Simulation summary

- KAg11V4O16 (Pbca): r²SCANh theoretical E_gap 1.97 eV
- magnetite (Fe3O4) (Fd-3m): RPBE (remark: without LO-TO splitting) highest optical phonon frequency at Γ 581 1/cm [experiment: highest zone-centre phonon 670 cm⁻¹ (cubic spinel (above Verwey transition), single crystal, 150 K, polarized Raman scattering)]
- Ba4Ru3O10 (Cmce): MS2 heat of formation -2.07 eV/atom
- O18 Pb2 Se5 V3 (Pnma): LAK V/N 15.1 Å³ per atom [experiment: volume 14.74 Å³/atom (293 K, diffraction)]
- Cs1 Ho1 Te3 Zn1 (Cmcm): HSEsol (remark: 4f levels left out) theoretical E_gap 2.00 eV [experiment: band gap 2.12 eV (orthorhombic, approximate)]
- monazite lanthanum phosphate: revPBE+D3 single-crystal elastic constant C33 172 GPa, single-crystal elastic constant C44 45.1 GPa, single-crystal elastic constant C66 44.0 GPa
- Ca1 N2 Zn2 (P-3m1): r²SCAN+rVV10 V/N 12.1 Å³ per atom
- Ni2In-type MnPtGa: HSEsol heat of formation -0.76 eV/atom
- NaH3Se2O6 (P21/c), on the r2SCAN structure: B3LYP theoretical E_gap 6.15 eV [experiment: optical gap 4.9 eV (single crystal, 298 K, approximate value, optical absorption edge)]
- alpha-tungsten hexachloride: rev-vdW-DF2 V/N 25.4 Å³ per atom [experiment: volume 25.50 Å³/atom (diffraction)]
- potassium lead chloride (KPb2Cl5) (P21/c): rev-vdW-DF2 (remark: it relaxed far from the starting structure) heat of formation -1.55 eV/atom
- Ba2 Cu1 O6 Te1 (C2/m): vdW-DF3-opt2 (remark: in its own antiferromagnetic order) magnetic moment 0.00 μ_B/atom
- tetragonal YLF: rVV10 shear modulus of a randomly oriented polycrystal 33.4 GPa, aggregate Young's modulus 88.5 GPa, isotropic Poisson's ratio 0.325, single-crystal elastic constant C11 123 GPa, single-crystal elastic constant C12 54.6 GPa, single-crystal elastic constant C13 63.2 GPa [experiment: shear modulus 32 GPa, Young's modulus 75 GPa (tetragonal, single crystal, 300 K), Poisson's ratio 0.33 (tetragonal), C11 121 GPa (single crystal), C12 60.9 GPa (single crystal), C13 52.6 GPa (tetragonal, single crystal, 298 K)]
- LiAlO2 (P41212): HSE06+D3 theoretical E_gap 6.74 eV
- Ni3TeO6 (R3): revTPSS magnetic moment 0.20 μ_B/atom
- γ-copper(I) bromide: PBE0 frequency of the highest optical mode at Γ with LO–TO splitting 159 1/cm, LO(Γ) frequency 159 1/cm [experiment: zone-centre LO phonon 169 cm⁻¹ (zinc blende, 190 K, Raman)]
- cesium iodate (CsIO3) (R3m), on the r2SCAN structure: r²SCANh theoretical smallest valence-to-conduction band separation at the same k-point 4.20 eV [experiment: band gap 4.2 eV (powder)]
- rock-salt potassium fluoride: HSEsol long-wavelength transverse optical (TO) phonon frequency 187 1/cm [experiment: zone-centre TO phonon 190 cm⁻¹ (cubic)]
- calcite-type VBO3 (R-3c): PBEsol V/N 8.8 Å³ per atom [experiment: volume 8.64 Å³/atom (diffraction)]
- rhombohedral perovskite cesium germanium chloride: BLYP (remark: it relaxed far from the starting structure) theoretical smallest valence-to-conduction band separation at the same k-point 2.85 eV
- Li2 O6 Te1 W1 (P21/c): r²SCAN+rVV10 energy of cohesion 5.17 eV/atom
- BeTe (F-43m), on the r2SCAN structure: r²SCAN with independent particles and HSE06's gap, at 589 nm refr. index 2.73, refractive index anisotropy (Δn) 0.000 [experiment: refractive index 2.65 (at 589 nm)]
- zinc-blende AlP (F-43m): revPBE+D3 (remark: of the electrons alone, at long wavelengths) refr. index 2.82, refractive index anisotropy (Δn) 0.000 [experiment: refractive index 2.95 (at the band-gap energy)]
- zircon-type neodymium vanadate: PBEsol heat of formation -3.04 eV/atom
- cadmium arsenide (Cd3As2) (I41/acd): PBEsol heat of formation -0.05 eV/atom [experiment: formation enthalpy -56.01 kJ/mol, or -0.1161 eV/atom (emf of a molten-salt cell)]
- MnSO4 (Cmcm): r2SCAN theoretical smallest valence-to-conduction band separation at the same k-point 3.74 eV
- α-iron orthosilicate: vdW-DF-cx heat of formation -1.72 eV/atom [experiment: formation enthalpy -1479.3 kJ/mol, or -2.1903 eV/atom (fayalite, 298 K)]
- SrO2 (I4/mmm): AM05 lattice parameter a 3.528 Å, length of lattice vector c 6.679 Å [experiment: a = 3.56, c = 6.56 Å (C11 type)]
- cubic spinel germanium nitride: r2SCAN heat of formation -0.06 eV/atom [experiment: Ge3N4 (phase not stated): formation enthalpy -15.7 kcal/mol (298 K)]
- sodium lutetium sulfide (NaLuS2) (R-3m): PBE0 theoretical E_gap 4.00 eV
- calcium hexaboride (CaB6) (Pm-3m): r2SCAN heat of formation -0.48 eV/atom [experiment: formation enthalpy -28.6 kcal/mol (298 K)]
- alpha-magnesium hydride (P42/mnm), on the r2SCAN structure: evGW0 theoretical E_gap 6.69 eV